Computed values

CBr₄ phase II, at 6 GPa
functional: r2SCAN+rVV10
average volume per atom: 22.5 Å³ per atom
experiment: CBr4 (C2/c) at ambient pressure: volume = 31.88 Å³/atom (diffraction)

MgS (P3m1)
functional: r2SCAN
average volume per atom: 22.6 Å³ per atom
experiment: MgS (Fm-3m): volume = 17.61 Å³/atom (diffraction)

zinc blende NbN, at 1.5 GPa
functional: r2SCAN
average volume per atom: 13.3 Å³ per atom
experiment: NbN (Fm-3m) at ambient pressure: volume = 10.52 Å³/atom (diffraction)

YCuS2 (P3m1)
functional: HSE06
average volume per atom: 20.6 Å³ per atom
experiment: YCuS2 (Pnma): volume = 21.06 Å³/atom (diffraction)

Ir₅CuAl₄ (P4/mmm, No. 123), under biaxial strain of -1.5% in the (001) plane
functional: r2SCAN
average volume per atom: 13.1 Å³ per atom

BaNiPdP₄ (I4̄m2, No. 119), uniaxial [100] strain of -1%
functional: r2SCAN
average volume per atom: 18.7 Å³ per atom

TaCo₂ (Fd3̄m, No. 227), uniaxial [111] strain of -3%
functional: PBEsol
average volume per atom: 12.0 Å³ per atom
experiment: unstrained TaCo2 (Fd-3m): volume = 12.59 Å³/atom (diffraction)

CoPd₄Zn (P4/mmm, No. 123), at 3 GPa
functional: LDA
average volume per atom: 13.1 Å³ per atom

Li₁₀SiP₂S₁₂ (P4₂mc, No. 105)
functional: HSE06
average volume per atom: 19.2 Å³ per atom

Sc₃Fe₂Au (P4/mmm, No. 123)
functional: HSE06
average volume per atom: 16.4 Å³ per atom

Ba₂CuSi₂O₇ (P4̄2₁m, No. 113), at 2 GPa
functional: PBEsol
average volume per atom: 14.7 Å³ per atom
experiment: Ba2CuSi2O7 (P-421m) at ambient pressure: volume = 15.19 Å³/atom (diffraction)

D03 Fe₃Si
functional: r2SCAN
average volume per atom: 11.1 Å³ per atom
experiment: volume = 11.24 Å³/atom (diffraction)